Calculated properties

DFT (r2SCAN) gives Bi₂AlS₄I (space group C2/m) (+1% equibiaxial strain in (001)) an absorption edge at α = 10 μm⁻¹ of 2.622 eV, a reflectance (589 nm) of 31.03 %, a n(589 nm) of 3.514, a k (589 nm) of 0.072, a n(193 nm) of 1.381 and a k (193 nm) of 1.360.

hybrid DFT (HSE06) gives HfNb2MoC4 (space group C2/m) (+1.5% uniaxial strain along [001], other dimensions held) a theoretical band-gap energy of 0.00 eV.

PET-MAD-S 1.6 (machine-learned potential) predicts that In6IrTeSe (space group P-62c) has a mean atomic volume of 24.7 A^3/atom.

DFT (r2SCAN) gives CaBi₂S₄ (space group I422) (using the CaIn₂S₄ cell parameters) a DOS near E_F (about ±0.2 eV) of 0.051 states/eV per atom.

DFT-PBEsol predicts that ScCrO4 (space group I41/amd) (no spin) has a mean atomic volume of 11.4 A^3/atom.

hybrid DFT (HSE06) predicts that B2 NiMn (space group Pm3̄m) (uniaxial strain ε = -1% along [001]) has a DOS near E_F (about ±0.2 eV) of 0.133 states/eV per atom, a spin polarization near the Fermi level of 100 %, a largest atomic spin magnetic moment of 4.070 μB, an energy relative to the unstrained structure of 0.311 meV atom⁻¹ and a tension-positive uniaxial stress of -1.223 GPa.

PBEsol+SOC predicts that UNi2 (space group Cmcm) has a DOS near E_F (about ±0.2 eV) of 2.182 states/eV per atom.

GFN1-xTB (tight binding) predicts that Al₇P₆Sb (space group Cm) (P = 0.5 GPa) has a mean atomic volume of 21.7 A^3/atom.

DFT (r2SCAN) predicts that AlBPSb (space group Pm) has a formation energy from the elements of -0.01 eV/atom.

BLYP predicts that ordered Sc₀.₆In₀.₄N (space group Immm) has a harmonic average of the effective mass of holes over crystal directions of 0.560 mₑ.

PET-OMat-S (machine-learned potential) predicts that Pb₃GeO₈ (space group P2) (-1.5% equibiaxial strain in (001)) has a mean atomic volume of 12.9 A^3/atom.

DFT (r2SCAN) predicts that Pd₂Cu₂Ag₃ (space group Cm) (+3% equibiaxial strain in (010)) has a distance from Cu to its farthest first-shell neighbor of 3.078 Å and an out-of-plane strain ε_⊥ for the (010) orientation of -5.300 %.

HSE06+D3(BJ) gives C₁₁H₁₅CuCl₂N₂O₂ (space group P1) (remark: doubtful: the result may have an error that comes from the set-up or the analysis) an effective mass of electrons of 7.29 mₑ.

hybrid DFT (HSE06) predicts that Na₂CN₂ (space group C2/m) (+1% equibiaxial strain in (001)) has a harmonic average of the effective mass of holes over crystal directions of 2.107 mₑ, an energy relative to the unstrained structure of 0.838 meV atom⁻¹ and a half-trace of the in-plane stress tensor (compression negative) of 0.789 GPa.

DFT (r2SCAN) gives Fe₃Sn₂Ge (space group P6/mmm) (magnetic configuration: parallel) a DOS near E_F (about ±0.2 eV) of 0.491 states/eV per atom and a largest atomic spin magnetic moment of 2.567 μB.

SCAN+rVV10 predicts that CrZn (space group P4/nmm) (using the CrAl cell parameters) has a DOS near E_F (about ±0.2 eV) of 0.637 states/eV per atom and an average v_F of 2.945 10⁵ m/s.

optB88-vdW gives Nb₂Sn₃S₁₀ (space group C2/m) (shear strain of +3% between the [010] and [100] directions) an effective mass of electrons of 0.91 mₑ.

Experiment gives C22H12N2O2S (P-1) a = 7.175, b = 10.612, c = 10.682 Å (173.1 K, X-ray diffraction, on the paper's own axes). rVV10 predicts that C22H12N2O2S (space group P-1) (at 1 GPa) has a length of lattice vector a of 6.900 Å, a unit-cell parameter b of 10.35 Å, a c of 10.48 Å, a mass density of 1.678 g/cm3, an average nearest-neighbour interatomic distance of 1.206 Å and a distance from hydrogen to the closest atom in its first coordination shell of 1.081 Å.

hybrid DFT (HSE06) predicts that a sheet of NbSe2Cl2 (-2% uniaxial strain in its plane, at right angles to a shortest lattice vector) has a theoretical band-gap energy of 2.23 eV.

rVV10 gives Al₃GaGe₄Se₄ (space group R3̄m) a bulk modulus B_0 of 36 GPa.

optB86b-vdW gives C₁₀H₁₂Cl₂AgN₄O₂ (space group P1̄) (remark: doubtful: the average over energy may be far from the value at the Fermi level itself, and can even change the other way) a DOS near E_F (about ±0.4 eV) of 0.088 states/eV per atom.

DFT (r2SCAN) predicts that LiAgAl₂Se₄ (space group I4̄2m) (remark: doubtful) has a harmonic average of the effective mass of holes over crystal directions of 1.060 mₑ.

DFT-PBEsol predicts that hexagonal CaH₂ (relaxed from Cmcm) has a median energy of optical excitations of 5.024 eV and a ΔE relative to P63/mmc of 0.00 meV atom⁻¹.

rVV10 gives SnPtS4 (space group P2/m) an effective mass of electrons of 0.48 mₑ.